compound  symmetry  system  experiment  method  remark  result
rock-salt hafnium mononitride  -  neutral N monovacancy, hafnium-rich, 32 atoms/cell  -  PBEsol  doubtful  E_f -0.38 eV
TiVSi4  Amm2, #38  -  -  r2SCAN  -  electronic density of states near the Fermi level (within about 0.2 eV) 0.445 states/eV per atom
La5Sn3Cl  P63/mcm  -  volume = 30.57 Å³/atom (diffraction)  MACE-MPA-0 (machine-learned potential)  -  V/N 31.2 Å³ per atom
GeS (germanium monosulfide)  -  neutral Ge monovacancy in a sheet, 32-atom supercell  -  PBE  doubtful  CBM depth below vacuum 4.87 eV
TaSiC2  P63mc, #186  -  -  PBEsol  -  electronic density of states near the Fermi level (within about 0.4 eV) 0.338 states/eV per atom
B19′ NiTi (0 1 0)  -  7.9 Å thick layer  -  PBEsol  -  work function 4.33 eV
ordered Sn0.5Ge0.25Si0.25O2  P2/m, #10  -  -  optB88-vdW  doubtful: it includes the strain energy of another functional's geometry  formation energy from the elements -1.85 eV/atom
ordered In0.4Ga0.6As0.6Sb0.4  Cm, #8  neutral Ga on the Sb site (next to 3 Ga and 1 In), 30-atom cell, chemical potentials of the pure elements  -  WC  doubtful: it includes the strain energy of another functional's geometry  E_f 1.08 eV